compound & symmetry & case & theory & result & experiment \\
\hline
ordered Au3I0.5Br1.5 & Cmcm, orthorhombic & - & DFT-r2SCAN & density 8.87 g/cm^3; energy relative to competing phases 42 meV/atom; E_coh per atom 2.65 eV atom⁻¹ & - \\
SrFe3O4 & Pm-3n, cubic & - & r²SCAN+U & average volume per atom 12.4 Å³ per atom & - \\
(PHI3)(PO2I2) & P1 & - & optB86b-vdW & average volume per atom 33.3 Å³ per atom & - \\
CuMnF6 & I4/mmm, tetragonal & - & DFT-r2SCAN & maximum local moment m_max 2.50 Bohr magnetons; μ0M 0.00 T; ferromagnetic stabilization energy relative to the lowest competing magnetic order -8 meV per magnetic atom & - \\
CaNi3Pd2 & P6/mmm, hexagonal & - & DFT-r2SCAN & average volume per atom 15.2 Å³ per atom & - \\
U3B2N2 & R-3m, rhombohedral & - & DFT-r2SCAN & calculated band-gap energy 0.00 eV & - \\
NbFe3Co4 & Im-3m, cubic & - & DFT-PBE & maximum local moment m_max 2.76 Bohr magnetons; μ0M 1.62 T; magnitude of the spin polarisation of the Fermi-level density of states 67 %; ferromagnetic stabilization energy relative to the lowest competing magnetic order 116 meV per magnetic atom & - \\
tausonite (SrTiO3) & - & - & DFT-r2SCAN & modulus of rigidity (G) 122 GPa; E 302 GPa & shear modulus 117 GPa (perovskite, isotropic aggregate value), Young's modulus 285 GPa \\
Lu6FeBi2 & P-62m, hexagonal & - & DFT-r2SCAN & average volume per atom 26.0 Å³ per atom & - \\
Bi2PdO4 & P4/ncc & - & r²SCAN+rVV10 & density 9.01 g/cm^3; energy relative to competing phases -11 meV/atom; E_coh per atom 4.14 eV atom⁻¹ & density 8.9 g/cm³ (tetragonal, Bi2CuO4 type, X-ray density, X-ray diffraction) \\
NaCaVF5 & C2/m & - & DFT-r2SCAN & formation energy per atom -3.45 eV atom⁻¹ & - \\
MoO3 & Pm, monoclinic & - & DFT-HSE06 & calculated minimum direct energy gap 1.23 eV & MoO3 (orthorhombic alpha-MoO3, Pnma): smallest direct gap 3.2 eV (nanostructure, diffuse reflectance spectroscopy) \\
Sc2CuAuSi2 & P3m1, trigonal & - & DFT-r2SCAN & density 6.74 g/cm^3; energy relative to competing phases 34 meV/atom; E_coh per atom 4.84 eV atom⁻¹; electronic DOS g(EF) 0.22 per eV per atom & - \\
Mn2BeSi3 & I4_1md, tetragonal & - & DFT-r2SCAN & magnetic moment 0.00 Bohr magnetons per atom & - \\
GdPtSi & Pnma, orthorhombic & - & DFT-PBE & magnetic moment 0.00 Bohr magnetons per atom & - \\
Gd2MoO5 & C2/m & - & DFT-PBE & formation energy per atom -2.92 eV atom⁻¹ & - \\
Y2RuZn3 & R-3m, rhombohedral & compare: mixture & PBEsol against the same mixture & PBEsol energy relative to the mixture of competing phases -4 meV/atom & - \\
LiVTe2 & P-3m1, trigonal & - & DFT-PBE & magnetic moment 0.50 Bohr magnetons per atom & - \\
La2Cr2O5 & P4_2/m, tetragonal & - & r²SCAN+U & average volume per atom 14.0 Å³ per atom & - \\
Na2HgSiS4 & I-4, tetragonal & - & DFT-r2SCAN & electronic dielectric permittivity εel (r2SCAN meta-GGA) 4.46 & - \\
wolframite-type MnReO4 & - & - & r²SCAN+U & formation energy per atom -1.92 eV atom⁻¹ & - \\
MgAu3 & I4/mmm, tetragonal & - & DFT-r2SCAN & density 14.79 g/cm^3; energy relative to competing phases -3 meV/atom; E_coh per atom 3.40 eV atom⁻¹; electronic DOS g(EF) 0.24 per eV per atom & - \\
Mg2ZnBeTe4 & I-4 & - & r²SCAN+rVV10 & calculated band-gap energy 2.66 eV & - \\
Li2BeO2 & Fdd2, orthorhombic & - & DFT-HSE06 & calculated minimum direct energy gap 8.31 eV & - \\